DFT results

[r2SCAN+D3(BJ)] GaAl2P3 (space group Cc): volume = 20.2 Å³/atom
[r2SCAN] ZnSbSe2I (space group No. 12): volume = 27.1 Å³/atom
[MEAM (force field)] CoPt2 (space group No. 139), under biaxial strain of -1% in the (001) plane: volume = 13.9 Å³/atom
[HISS] Ta2Pt2AlIn (space group P-4m2): volume = 18.9 Å³/atom
[PBEsol+D3] CO2-III (space group Cmce), at 4 GPa: volume = 10.9 Å³/atom [experiment: CO2 (Pa-3) at ambient pressure: volume = 14.82 Å³/atom (150 K, diffraction)]
[WC] Mg3Hg2STe4 (space group R3m), +2% uniaxial strain along [1-100]: volume = 32.3 Å³/atom
[SevenNet-0 (machine-learned potential)] NiRu7 (space group No. 225): volume = 13.7 Å³/atom
[PBEsol] V10Fe (space group C2/m): volume = 12.6 Å³/atom
[SevenNet-0+D3(BJ) (machine-learned potential)] β-gallium monosulfide (space group No. 194), pressurized to 2 GPa: volume = 20.2 Å³/atom [experiment: GaS (P63/mmc) at ambient pressure: volume = 21.57 Å³/atom (diffraction)]
[r2SCAN] Ba3SiSe (space group No. 74): volume = 43.6 Å³/atom
[PBEsol] Mn2NiSn3 (space group No. 65): volume = 17.5 Å³/atom
[vdW-DF-cx] MgZn5S4Te2 (space group No. 146): volume = 22.8 Å³/atom
[PBEsol] TaNbRu3 (space group No. 107): volume = 15.3 Å³/atom
[BEEF-vdW] purple plague (AuAl2) (space group Fm-3m): volume = 18.8 Å³/atom [experiment: volume = 18.00 Å³/atom (diffraction)]
[MACE-MPA-0 (machine-learned potential)] Cu5Sn (space group No. 65): volume = 13.6 Å³/atom
[SevenNet-l3i5 (machine-learned potential)] magnesium indium telluride (space group No. 97), pressurized to 4 GPa: volume = 29.6 Å³/atom